cubic perovskite MnKCl3 by r²SCAN+U → largest atomic moment 4.45 μB, magnetisation 0.00 T, lead of parallel spins over the best other order -44 meV per magnetic atom; vs expt.: MnKCl3 (β, Pnma): ordered moment 3.78 μB (for Mn, spiral magnetic structure)
Co3WB4 in Pm by r2SCAN meta-GGA → largest atomic moment 0.85 μB, magnetisation 0.00 T, size of the spin polarisation at Fermi level 0.0 %, lead of parallel spins over the best other order -12.4 meV per magnetic atom
Mn3Rb4F11 in P4mm by r²SCAN+U → largest atomic moment 4.23 μB, magnetisation 0.15 T, lead of parallel spins over the best other order -23 meV per magnetic atom
UAu2 in P6/mmm by r2SCAN meta-GGA → largest atomic moment 2.39 μB, magnetisation 0.00 T, size of the spin polarisation at Fermi level 0.0 %, lead of parallel spins over the best other order -66 meV per magnetic atom; vs expt.: ordered moment 1 μB (for U, 2 K, magnetometry and neutron diffraction)
Cr3GaZn2Se8 in R-3m by r2SCAN meta-GGA → largest atomic moment 2.90 μB, magnetisation 0.00 T, lead of parallel spins over the best other order -11 meV per magnetic atom
SrFeON in I212121 by r2SCAN meta-GGA → largest atomic moment 3.30 μB, magnetisation 0.00 T, lead of parallel spins over the best other order -532 meV per magnetic atom
NaTcO5P in Pna2_1 by r2SCAN meta-GGA → largest atomic moment 1.53 μB, magnetisation 0.00 T
V2Hf5O13 in C2/m by DFT (PBE) → largest atomic moment 1.39 μB, magnetisation 0.00 T, lead of parallel spins over the best other order -14 meV per magnetic atom
Cr3FeS6 in R3 by DFT (PBEsol) → largest atomic moment 2.41 μB, magnetisation 0.29 T, size of the spin polarisation at Fermi level 42 %
V2CuO4 in C2/m by r2SCAN meta-GGA → largest atomic moment 1.27 μB, magnetisation 0.47 T, lead of parallel spins over the best other order 59 meV per magnetic atom
FeRb2Cl6 in Fm-3m by r²SCAN+U+rVV10 → largest atomic moment 3.78 μB, magnetisation 0.20 T, size of the spin polarisation at Fermi level 99 %, lead of parallel spins over the best other order 13 meV per magnetic atom
Ba4CoFe3O11 in P4/mmm by r2SCAN meta-GGA → largest atomic moment 3.59 μB, magnetisation 0.76 T, size of the spin polarisation at Fermi level 34 %, lead of parallel spins over the best other order 2 meV per magnetic atom
Au2MnF8 in P2_1/c by r²SCAN+U → largest atomic moment 4.18 μB, magnetisation 0.00 T, lead of parallel spins over the best other order -8 meV per magnetic atom
KMnH3 in Pm-3m by r2SCAN meta-GGA → largest atomic moment 3.75 μB, magnetisation 0.00 T, lead of parallel spins over the best other order -130 meV per magnetic atom
MnCuCl4 in I-4 by r2SCAN meta-GGA → largest atomic moment 4.20 μB, magnetisation 0.28 T, lead of parallel spins over the best other order 15 meV per magnetic atom
ZnMn2O4 in Fddd by r2SCAN meta-GGA → largest atomic moment 3.23 μB, magnetisation 0.00 T
Cu3Ni4O7 in R3 by r2SCAN meta-GGA → largest atomic moment 1.55 μB, magnetisation 0.00 T
PdMnF4 in P2_1/c by r²SCAN+U → largest atomic moment 4.21 μB, magnetisation 0.47 T, lead of parallel spins over the best other order -71 meV per magnetic atom
V3CrSe3S in P1 by r2SCAN meta-GGA → largest atomic moment 3.40 μB, magnetisation 0.00 T
MnCoF6 in R-3 by PBE+U → largest atomic moment 2.68 μB, magnetisation 0.67 T, lead of parallel spins over the best other order 9 meV per magnetic atom
FeSc2H2 in I4/mmm by r2SCAN meta-GGA → largest atomic moment 2.75 μB, magnetisation 0.00 T, size of the spin polarisation at Fermi level 0.0 %, lead of parallel spins over the best other order -29 meV per magnetic atom
Pd3MnGe in P4/nmm by DFT (PBE) → largest atomic moment 3.80 μB, magnetisation 0.00 T, size of the spin polarisation at Fermi level 0.0 %, lead of parallel spins over the best other order -218 meV per magnetic atom
Li2CoSiO4 in I-4 by r²SCAN+U → largest atomic moment 2.49 μB, magnetisation 0.00 T, lead of parallel spins over the best other order -1 meV per magnetic atom
MnCsP in P4/nmm by r²SCAN+rVV10 → largest atomic moment 3.88 μB, magnetisation 0.00 T, lead of parallel spins over the best other order -465 meV per magnetic atom; vs expt.: ordered moment 3.55 μB (powder, for Mn, 5 K, neutron diffraction)